Simulation summary

With DFT (LDA), we obtain for infinite-layer NiLaO2 (ε_biax = -2.4% in the (001) plane, all other strains zero) a net moment of 0.0 μB/atom. Calculations on ScMgNO (space group P4/mmm) (-2.4% uniaxial deformation along [001]) with PBEsol on HSE06 bands+SOC (remark: doubtful) yield an electron mobility at 300 K (along the stress) of 53.73 cm²/(V s), a hole mobility at 300 K (mean over directions) of 265.9 cm²/(V s), a hole mobility at 300 K (along the stress) of 41.77 cm²/(V s) and a hole mobility at 300 K (across the stress, on average) of 378.0 cm²/(V s). Calculations on HfCu2Rb2S4 (space group C222) (+3% uniaxial deformation along [001]) with hybrid DFT (HSE06) yield a lattice constant a of 5.745 Å, a lattice constant b of 13.41 Å, a lattice constant c of 5.939 Å, a density of 4.391 g/cm³, a mean distance to the nearest neighbour of 2.643 Å and a shortest distance from Hf to its first shell of neighbours of 2.381 Å. Calculations on ordered Sc0.25In0.5Al0.25N (space group Pmm2) with DFT (PBEsol) yield a lowest optical phonon at the zone centre (negative if imaginary) of -145.5 cm⁻¹. With DFT (PBEsol), we obtain for ScLaLi2Te4 (space group P2/m) (remark: without LO-TO splitting) a top optical phonon of 253 cm-1. With hybrid DFT (HSE06), we obtain for Ni7Mn (space group Fm-3m) a lowest optical phonon at the zone centre (negative if imaginary) of 142.8 cm⁻¹. Experiment gives unstrained BiBaO3 (breathing-distorted perovskite, C2/m) a highest zone-centre phonon of 565 cm⁻¹ (Raman scattering). With DFT (PBEsol), we obtain for rhombohedral BiBaO3 (space group R-3) (+2.25% shear, axes [1-100] and [0001]) (remark: doubtful: the cells may differ in a second way, such as a distortion that only some of them made, so their differences needn't come from the stated change; without LO-TO splitting) a top optical phonon of 482 cm-1. With rVV10, we obtain for SnFBr (space group P2_1/m) a lattice constant a of 6.133 Å, a lattice constant b of 4.434 Å, a lattice constant c of 6.336 Å, a density of 4.620 g/cm³, a mean distance to the nearest neighbour of 2.469 Å and a mean distance from Sn to its 3 nearest neighbours of 2.364 Å. Calculations on NbRuC (space group P3m1) with BEEF-vdW yield a calculated band gap of 0.0 eV. With DFT (r2SCAN), we obtain for CsFr3At4 (space group Im-3m) a density of 6.250 g/cm³, a mean distance to the nearest neighbour of 4.138 Å, a lattice constant a of 9.555 Å, a mean distance from Fr to its 8 nearest neighbours of 4.138 Å and a mean distance from Cs to its 8 nearest neighbours of 4.138 Å. Calculations on Al2Mg2Te4Se (space group P-3m1) (+1% strain along the [1-100] axis, no transverse cell relaxation) with PET-OMAD-S+D3(BJ) (machine-learned potential) (remark: without LO-TO splitting) yield a top optical phonon of 413 cm-1. With DFT (PBEsol), we obtain for Rh2TiTa3 (space group P4mm) (remark: doubtful: the cell is unstable against strain in DFT) an elastic constant C11 of 240.2 GPa, an elastic constant C12 of 267.1 GPa, an elastic constant C13 of 174.6 GPa, an elastic constant C33 of 289.6 GPa and an elastic constant C44 of 95.67 GPa. With DFT (r2SCAN), we obtain for CrTiSi3C5 (space group P3m1) a lowest optical phonon at the zone centre (negative if imaginary) of 88.45 cm⁻¹. With hybrid DFT (HSE06), we obtain for Al5Ga (space group Cmmm) (on the lattice of Al5Si) a density of states within about 0.2 eV of the Fermi level of 0.324 states/eV per atom. Calculations on Zn2SnRb2Te4 (space group C2/m) with DFT (PBEsol) yield a hole mass (harmonic mean over directions) of 0.554 m_e, a shear modulus (Hill average) of 13.33 GPa, a Young's modulus (Hill average) of 33.54 GPa, a Poisson's ratio (Hill average) of 0.259 and a longitudinal speed of sound in a polycrystal of 2.806 km/s. Calculations on Ga4P3Bi (space group P-43m) with r2SCAN50 yield a calculated smallest direct gap of 2.595 eV. With DFT (LDA), we obtain for SrZrAg2 (space group P4/mmm) (remark: doubtful: it includes the strain energy of another functional's geometry) an energy of formation of 0.0 eV/atom. With hybrid DFT (HSE06), we obtain for Mn3BiI3 (space group Pm) (remark: not the ground state; doubtful: it relaxed to a cell whose proportions differ from the given one's by over 8%) an energy of formation of -0.6 eV/atom. Calculations on Li2CaAs2 (space group P-3m1) (lattice fixed to that of CaCu2As2) with DFT (PBEsol) yield a density of states within about 0.2 eV of the Fermi level of 0.740 states/eV per atom, a Drude plasma energy (mean over directions) of 4.378 eV, a Drude plasma energy (in the basal plane) of 4.960 eV, a Drude plasma energy (along c) of 2.880 eV, a resistivity times mean free path, ρλ (mean over directions) of 11.84 10⁻¹⁶ Ω m² and a resistivity times mean free path, ρλ (in the basal plane) of 9.273 10⁻¹⁶ Ω m². Experimentally, Ga4PAs3 (alloy, F-43m) has a band gap of 1.72 eV (film, photoluminescence). Calculations on Ga4PAs3 (space group Pm) (on the lattice of Al4PAs3) with hybrid DFT (HSE06) yield a calculated band gap of 1.5 eV. With r2SCAN+D3(BJ), we obtain for ordered CuSn0.5Si0.5O3 (space group Pmm2) (remark: not the ground state) a density of 5.234 g/cm³, a mean distance to the nearest neighbour of 1.822 Å, a lattice constant a of 2.966 Å, a lattice constant c of 5.012 Å and a mean distance from the Si site to its 4 nearest neighbours of 1.654 Å. Calculations on InTlCs2I4 (space group P2/m) with hybrid DFT (HSE06) yield a density of 4.396 g/cm³, a mean distance to the nearest neighbour of 3.660 Å, a lattice constant a of 9.108 Å, a lattice constant b of 5.260 Å, a lattice constant c of 9.135 Å and a β of the conventional cell of 109.4 °. With r2SCAN+D3(BJ), we obtain for As2Te5 (space group C2/m) a lowest optical phonon at the zone centre (negative if imaginary) of 32.19 cm⁻¹. With DFT (r2SCAN), we obtain for Sb2SO6 (space group C2/c) (-0.75% biaxial strain in the (010) plane) a volume of 14 Å³/atom.